VSi2 (11-21) in P6222, #180, outer planes as cut: VSi2/VSi2/VSi/Si at depths of 0.0/0.4/0.7/0.8 Å
functional: rev-vdW-DF2
remark: not checked against measurements
work function: 4.6 eV
lab value: VSi2 (P6422): work function 4.63 eV (photoemission in ultrahigh vacuum)

HfSi (101) in Pnma, #62, outer planes as cut: Si/Si/HfSi/Hf at depths of 0.0/0.8/1.2/2.3 Å, axes: 6.9 × 3.8 × 5.2 Å
functional: r²SCAN+rVV10//rev-vdW-DF2
remark: not checked against measurements
work function: 5.1 eV